Simulation summary

According to DFT-PBE, Ge2SnSiO8 [Pm] (biaxially strained by -1% in the (001) plane) has a calculated band gap E_g of 1.93 eV.
At the DFT (LDA) level, CsCl-type AuZn shows an electronic DOS in a window of about ±0.2 eV centered on the Fermi energy of 0.228 states/eV per atom and an average electron speed at the Fermi level of 14.91 10⁵ m/s.
At the DFT (LDA) level, Sb3Ga3N4As2 [P3m1] shows a calculated band gap E_g of 0.00 eV.
According to DFT-HSE06, AlB2N3 [Cc] has a calculated E_g^dir of 4.788 eV.
According to rev-vdW-DF2, 1T-ZrSe2 [P-3m1] (on the lattice of SnSe2) has a Hill shear modulus of 22.28 GPa, a VRH Young's modulus of 53.19 GPa, an elastic stiffness coefficient c11 of 92.82 GPa, an elastic stiffness coefficient c12 of 14.33 GPa and an elastic stiffness coefficient c13 of 8.77 GPa.
At the PBE0@PBE level, SnSi2 [C2/m] shows a calculated band gap E_g of 1.33 eV.
According to HSE06@PBE, SrCd2As2 [P-3m1] (biaxially strained by +1.2% in the (0001) plane) has a calculated E_g^dir of 0.827 eV.
At the DFT-PBEsol level, pyrochlore Y2Mn2O7 (NSP calculation) shows an energy referenced to the solution from a ferromagnetic initial guess of 1216 meV per Mn atom.
According to DFT-PBE, AgAlMo2O8 [P2] (-3% biaxial strain in the (001) plane) has a longest Ag bond length in the first coordination shell of 2.295 angstrom and a perpendicular strain ε_⊥ along the (001) normal of 2.543 %.
According to DFT-PBE, TiCd [P4/nmm] (remark: doubtful) has an average electron speed at the Fermi level of 3.351 10⁵ m/s.
Experiment gives unstrained Si (Fd-3m) a volume of 20.02 Å³/atom (298 K, diffraction). At the GFN1-xTB (tight binding) level, Si [C2/m] (+2.4% uniaxial strain along [100]) shows a volume per atom of 23.2 A^3/atom.
According to PET-MAD-S 1.6 (machine-learned potential), InAlN2 [P3m1] (at 15 GPa) has a volume per atom of 11.9 A^3/atom.